First-principles data

Li2CuW2O8 in P-1 was studied in r2SCAN+U, where its maximum on-site magnetic moment equals 0.69 Bohr magnetons, its net magnetization equals 0.00 T and its energy by which FM order is favored over the best competing order equals -2 meV per magnetic atom. As measured, it has an ordered moment of 0.65 μB (for Cu, at 1.5 K, by neutron diffraction, on a polycrystal).
Y2Bi in P4/nmm was studied in r2SCAN+rVV10 (remark: the magnetic order is undecided), where its maximum on-site magnetic moment equals 0.25 Bohr magnetons, its net magnetization equals 0.04 T, its unsigned degree of spin polarisation at EF equals 20 % and its energy by which FM order is favored over the best competing order equals 3 meV per magnetic atom.
Within hybrid DFT (HSE06), CaFe3Ti4O12 in Im-3 (remark: the magnetic order is undecided) is found to have a maximum on-site magnetic moment of 3.43 Bohr magnetons, a net magnetization of 0.00 T and an energy by which FM order is favored over the best competing order of 0.0 meV per magnetic atom. Experimentally, CaFe3Ti4O12 (Im-3) has an ordered moment of 3.78 μB (for Fe, 1.5 K, neutron powder diffraction).
Hf2VAl3 in P6_3/mmc was studied in DFT (r2SCAN), where its maximum on-site magnetic moment equals 2.05 Bohr magnetons, its net magnetization equals 0.23 T, its unsigned degree of spin polarisation at EF equals 56 % and its energy by which FM order is favored over the best competing order equals 158 meV per magnetic atom.
Heusler Ni2MnSn was studied in DFT (r2SCAN), where its maximum on-site magnetic moment equals 3.84 Bohr magnetons, its net magnetization equals 0.95 T, its unsigned degree of spin polarisation at EF equals 22 % and its energy by which FM order is favored over the best competing order equals 83 meV per magnetic atom. In experiments on Ni2MnSn (Fm-3m), the saturation magnetisation is 0.754 T (full Heusler, approximate value).
ZnFeSn2O6 in P1 was studied in r2SCAN+U (remark: the magnetic order is undecided), where its maximum on-site magnetic moment equals 3.41 Bohr magnetons, its net magnetization equals 0.00 T and its energy by which FM order is favored over the best competing order equals -1 meV per magnetic atom.
CuMn2(PO4)2 in P-1 was studied in r2SCAN+U, where its maximum on-site magnetic moment equals 4.20 Bohr magnetons, its net magnetization equals 0.68 T and its energy by which FM order is favored over the best competing order equals -23 meV per magnetic atom.
Within DFT (r2SCAN), Fe4CoAl2 in R-3m is found to have a maximum on-site magnetic moment of 2.80 Bohr magnetons, a net magnetization of 1.54 T, an unsigned degree of spin polarisation at EF of 50 % and an energy by which FM order is favored over the best competing order of 8 meV per magnetic atom.
Ba3In in Pnma was studied in DFT (r2SCAN), where its maximum on-site magnetic moment equals 0.25 Bohr magnetons, its net magnetization equals 0.05 T and its unsigned degree of spin polarisation at EF equals 94 %.
Within DFT (r2SCAN), MnFe14Ga in Cmmm is found to have a maximum on-site magnetic moment of 3.17 Bohr magnetons, a net magnetization of 2.41 T, an unsigned degree of spin polarisation at EF of 54 % and an energy by which FM order is favored over the best competing order of 10 meV per magnetic atom.
NaGd4S5 in Immm was studied in DFT (r2SCAN), where its maximum on-site magnetic moment equals 7.04 Bohr magnetons, its net magnetization equals 0.00 T, its unsigned degree of spin polarisation at EF equals 0.00 % and its energy by which FM order is favored over the best competing order equals -36 meV per magnetic atom.
Within DFT (r2SCAN), GdCo3ZnB in P6/mmm is found to have a maximum on-site magnetic moment of 7.24 Bohr magnetons, a net magnetization of 0.73 T, an unsigned degree of spin polarisation at EF of 40 % and an energy by which FM order is favored over the best competing order of -55 meV per magnetic atom.
BaCoTeO6 in P312 was studied in r2SCAN+U, where its maximum on-site magnetic moment equals 0.96 Bohr magnetons, its net magnetization equals 0.00 T and its energy by which FM order is favored over the best competing order equals -1 meV per magnetic atom.
Within DFT (r2SCAN), GdYCo4B4 in P4/mmm (remark: the magnetic order is undecided) is found to have a maximum on-site magnetic moment of 7.05 Bohr magnetons, a net magnetization of 0.00 T, an unsigned degree of spin polarisation at EF of 0.00 % and an energy by which FM order is favored over the best competing order of -2 meV per magnetic atom.
Within DFT (r2SCAN), C14 MgCo2 is found to have a maximum on-site magnetic moment of 1.87 Bohr magnetons, a net magnetization of 0.94 T and an energy by which FM order is favored over the best competing order of 67 meV per magnetic atom.
Nb4FeSi in P4/mcc was studied in DFT (r2SCAN), where its maximum on-site magnetic moment equals 1.86 Bohr magnetons, its net magnetization equals 0.00 T, its unsigned degree of spin polarisation at EF equals 0.00 % and its energy by which FM order is favored over the best competing order equals -19 meV per magnetic atom.
Within DFT (r2SCAN), CeCu2In in Fm-3m (remark: the magnetic order is undecided) is found to have a maximum on-site magnetic moment of 0.79 Bohr magnetons, a net magnetization of 0.13 T, an unsigned degree of spin polarisation at EF of 63 % and an energy by which FM order is favored over the best competing order of 0.0 meV per magnetic atom. When it is measured, the ordered moment is 0.4 μB (single crystal, for Ce, neutron scattering).
Within r2SCAN+U+rVV10, EuMoO4 in I4_1/a is found to have a maximum on-site magnetic moment of 6.45 Bohr magnetons, a net magnetization of 1.01 T, an unsigned degree of spin polarisation at EF of 100 % and an energy by which FM order is favored over the best competing order of 11 meV per magnetic atom.
Ag2MnSiSe4 in Pc was studied in DFT (r2SCAN), where its maximum on-site magnetic moment equals 4.28 Bohr magnetons, its net magnetization equals 0.00 T and its energy by which FM order is favored over the best competing order equals -7 meV per magnetic atom.
Na4FeO4 in P-1 was studied in r2SCAN+U, where its maximum on-site magnetic moment equals 3.06 Bohr magnetons, its net magnetization equals 0.00 T and its energy by which FM order is favored over the best competing order equals -4 meV per magnetic atom. Experiment gives Na4FeO4 (P-1) an ordered moment of 3.36 μB (for Fe, give or take 0.12, at 2 K, by neutron diffraction, on a powder).
MgFeGe in P4/nmm was studied in revTPSS, where its maximum on-site magnetic moment equals 2.01 Bohr magnetons, its net magnetization equals 0.49 T, its unsigned degree of spin polarisation at EF equals 29 % and its energy by which FM order is favored over the best competing order equals 19 meV per magnetic atom.
Cr5B6 in Cmmm was studied in DFT (r2SCAN), where its maximum on-site magnetic moment equals 1.48 Bohr magnetons, its net magnetization equals 0.00 T, its unsigned degree of spin polarisation at EF equals 0.00 % and its energy by which FM order is favored over the best competing order equals -16 meV per magnetic atom.
Within r2SCAN+U, MnCr(PO4)2 in P2_1/m is found to have a maximum on-site magnetic moment of 3.28 Bohr magnetons, a net magnetization of 0.00 T and an energy by which FM order is favored over the best competing order of -5 meV per magnetic atom.
Within DFT (r2SCAN), Sr5Al6 in C2/m (remark: the magnetic order is undecided) is found to have a maximum on-site magnetic moment of 0.08 Bohr magnetons, a net magnetization of 0.02 T and an unsigned degree of spin polarisation at EF of 2 %.